1. orthorhombic GaPSe2S2 in P222: r2SCAN+rVV10 density 3.34 g/cm³, signed distance to the hull of all other phases (positive above) 54 meV/atom, cohesive energy per atom 3.40 eV per atom
2. Ba7Bi(O2)8 in P1: PBE0 calculated direct gap Eg^dir 2.69 eV, density 5.69 g/cm³, signed distance to the hull of all other phases (positive above) 158 meV/atom
3. orthorhombic lead(II) sulfide (PbS) in Cmcm: the RPA on parting layers (on PBEsol's orbitals, with r2SCAN+rVV10's spacing and relaxation) RPA exfoliation energy 27.4 meV Å⁻²
4. tetragonal MgCdGe2P4 in I-4, carriers: electrons: HSE06 me* (HSE06, lightest direction) 0.34 mₑ, maximum eigenvalue of the electron effective mass tensor at the HSE06 level 0.38 mₑ, assured electron DOS mass mde calculated with the HSE06 hybrid functional 0.46 mₑ, electron Fermi-surface complexity factor calculated with the HSE06 hybrid functional 3, assured n-type complexity factor calculated with the HSE06 hybrid functional 1.6, minimum vertical separation between the two lowest conduction bands near the CBM (HSE06) 0.04 eV
5. 1T-ZrSe2 in P-3m1: r2SCAN+rVV10 calculated direct gap Eg^dir 1.34 eV; vs measured: smallest direct gap = 1.61 eV
6. orthorhombic CaMg7Cd24Te32 in Fmm2: HSEsol density 5.33 g/cm³, signed distance to the hull of all other phases (positive above) 15 meV/atom
7. ScPdGa in Pnma, (201) surface: PBEsol work function φ 3.8 eV
8. In3VO6 in R-3, (12-32) surface: r2SCAN E_surf 1.1 J m-2
9. Ti7SiO16 in Pc: r2SCAN volume 10 Å³ per atom
10. delafossite AgScO2 in R-3m: r2SCAN ΔEf -2.5 eV per atom
11. A15 Mo3Ir: r2SCAN ΔEf -0.1 eV per atom
12. monoclinic Zr2IrZn(100) slab in P21/m, slab: large: BEEF-vdW, on RPBE's structures H adsorption energy (BEEF-vdW) -0.60 eV
13. trigonal Li3Cu2Zn4 in P-3m1: r2SCAN+rVV10 ΔEf -0.2 eV per atom
14. FeCo4Ni8 in C2/m: r2SCAN density 9.11 g/cm³, signed distance to the hull of all other phases (positive above) 35 meV/atom, cohesive energy per atom 4.70 eV per atom, density of states at the Fermi level 0.82 per eV per atom
15. hexagonal CsMo3S3 in P63/m: r2SCAN magnetization M 0.0 Bohr magnetons per atom
16. hexagonal BaGa(BO3)F2 in P63/m, nickel at the boron position (Ni(B)): the study of a defect (r2SCAN, against HSE06's band edges) defect formation energy (DFE) with EF at the center of the band gap, under defect-favoring growth conditions 3.11 eV